Simulation summary

Nb5Fe in P4/mmm, no. 123 by PET-OMat-S (machine-learned potential) => atomic volume 17.1 Å³ per atom
V2Ir5Mn in Amm2, no. 38 by PET-OMat-S (machine-learned potential) => atomic volume 13.7 Å³ per atom
Fe2CoPt2Ni3 in Pmmm, no. 47, at 16 gigapascals by EAM (force field) => atomic volume 10.9 Å³ per atom
Ti10PdPt in C2/m by vdW-DF2 => atomic volume 17.5 Å³ per atom
Ti2ZrMoSe8 in C2/m, no. 12, +3% isotropic strain within the (100) plane by r2SCAN+rVV10 => atomic volume 23.5 Å³ per atom
TiNbGe2Si2 in C2, no. 5, uniaxial [010] strain of -0.8% by GGA-PBEsol => atomic volume 14.8 Å³ per atom
MnCo2Sn in Fm-3m, no. 225 by MACE-MPA-0 (machine-learned potential) => atomic volume 13.4 Å³ per atom [experiment: volume 13.57 Å³/atom (diffraction)]
C49 zirconium disilicide, at 10 gigapascals by SevenNet-l3i5 (machine-learned potential) => atomic volume 15.7 Å³ per atom [experiment: ZrSi2 (Cmcm) at ambient pressure: volume 16.71 Å³/atom (diffraction)]
D03 Cu3Sn by DFT-LDA => atomic volume 13.4 Å³ per atom [experiment: Cu3Sn (Cmcm): volume 14.29 Å³/atom (293 K, diffraction)]
Ru2MoAl7Co in Cm, no. 8 by HSE => atomic volume 14.1 Å³ per atom
CoNiAl2 in P4/mmm, no. 123 by MS0 => atomic volume 11.5 Å³ per atom
Sr2Ca2SbBiO in I4mm, no. 107 by SevenNet-0+D3(BJ) (machine-learned potential) => atomic volume 27.5 Å³ per atom